Computed values

Mg$_{2}$PtSi, (10$\bar{1}$0) thin film, ≈7-Å-thick layer with the outermost Mg substituted by Cd, indices in the ordered crystal's lattice basis / DFT-PBEsol / density of states within about 0.2 eV of the Fermi level 0.427 states/eV per atom
NiAl2 (space group Immm), (001) surface, 12.0 Å film / DFT-r2SCAN / density of states within about 0.2 eV of the Fermi level 0.466 states/eV per atom
CuZnSSe (space group P3m1), (11$\bar{2}$0) surface, slab thickness = 7.6 Å / DFT-PBEsol / density of states within about 0.2 eV of the Fermi level 0.455 states/eV per atom
Si$_{5}$CGe$_{4}$ (space group R3m), (11$\bar{2}$0) surface, slab thickness = 5.6 Å / DFT-r2SCAN / density of states within about 0.2 eV of the Fermi level 0.304 states/eV per atom
HfMoSi (space group Pnma), (001) surface, slab thickness = 4.1 Å / DFT-PBE / density of states within about 0.2 eV of the Fermi level 0.932 states/eV per atom
Ca$_{6}$AuMg (space group C2/m), (100) surface, slab thickness = 5.9 Å / DFT-PBEsol / density of states within about 0.2 eV of the Fermi level 0.934 states/eV per atom
HfTaS2Te2 (space group P2/m) / rev-vdW-DF2 / density of states within about 0.2 eV of the Fermi level 0.476 states/eV per atom
YCI (space group C2/m), sheet, 2 layers / DFT (LDA) / density of states within about 0.2 eV of the Fermi level 0.257 states/eV per atom
IrNiSi$_{2}$ (space group Pmn2$_{1}$), (100) surface, slab thickness = 3.5 Å / vdW-DF-C09 / density of states within about 0.2 eV of the Fermi level 0.711 states/eV per atom
GaAlSb$_{2}$ (space group Cm), (010) surface, slab thickness = 11.0 Å / DFT-PBE / density of states within about 0.2 eV of the Fermi level 0.282 states/eV per atom
CrO2, (100) film, about 9 Å thick, with Se for the outermost O / DFT-PBEsol / density of states within about 0.2 eV of the Fermi level 0.418 states/eV per atom / spin polarisation near the Fermi level 71.78 % / largest spin moment on one atom 2.415 μB
NbSSe (space group P6$_{3}$mc) / DFT-r2SCAN / density of states within about 0.2 eV of the Fermi level 0.880 states/eV per atom
zirconium nitride, (10$\bar{1}$0) thin film, ≈8 Å thick, Zr → Hf substitution at the outermost Zr sites / DFT-PBE / density of states within about 0.2 eV of the Fermi level 0.389 states/eV per atom
TiNbN$_{2}$ (space group P$\bar{6}$m2), (11$\bar{2}$0) surface, slab thickness = 5.8 Å / DFT-PBE / density of states within about 0.2 eV of the Fermi level 0.627 states/eV per atom
Mo$_{6}$C$_{5}$ (space group C2/m), (110) surface, slab thickness = 4.4 Å / DFT-PBE / density of states within about 0.2 eV of the Fermi level 0.816 states/eV per atom
RuIr$_{2}$ (space group P$\bar{3}$m1), (0001) surface, slab thickness = 13.4 Å / DFT-PBEsol / density of states within about 0.2 eV of the Fermi level 1.090 states/eV per atom
CaZrAl$_{2}$Pb$_{2}$ (space group I4mm) / DFT-PBEsol (remark: doubtful) / density of states within about 0.2 eV of the Fermi level 0.419 states/eV per atom
Au$_{4}$NI (space group I$\bar{4}$m2), (100) surface, slab thickness = 14.4 Å / DFT-PBEsol / density of states within about 0.2 eV of the Fermi level 0.173 states/eV per atom
hcp lithium / DFT (LDA) / density of states within about 0.2 eV of the Fermi level 0.496 states/eV per atom / mean Fermi velocity 7.735 10⁵ m/s
CaMnSi (space group P4/nmm) / PBE+D2 / density of states within about 0.2 eV of the Fermi level 0.723 states/eV per atom / spin polarisation near the Fermi level -17.47 % / largest spin moment on one atom 2.048 μB [experiment: ordered moment 3.27 μB (powder, for Mn, neutron diffraction)]
GaHg (space group P2$_{1}$3), (001) surface, slab thickness = 8.6 Å / DFT (LDA) (remark: doubtful) / density of states within about 0.2 eV of the Fermi level 0.289 states/eV per atom
HfNi$_{2}$Si$_{2}$ (space group I4/mmm), (100) surface, slab thickness = 7.4 Å / DFT-r2SCAN / density of states within about 0.2 eV of the Fermi level 0.763 states/eV per atom
hcp ruthenium (space group P6$_{3}$/mmc), (11$\bar{2}$0) surface, slab thickness = 8.2 Å / DFT-PBE / density of states within about 0.2 eV of the Fermi level 1.511 states/eV per atom
RuCoNi (space group P3m1) / vdW-DF-cx / density of states within about 0.2 eV of the Fermi level 1.463 states/eV per atom / mean Fermi velocity 2.994 10⁵ m/s / spin polarisation near the Fermi level -18.74 % / largest spin moment on one atom 1.210 μB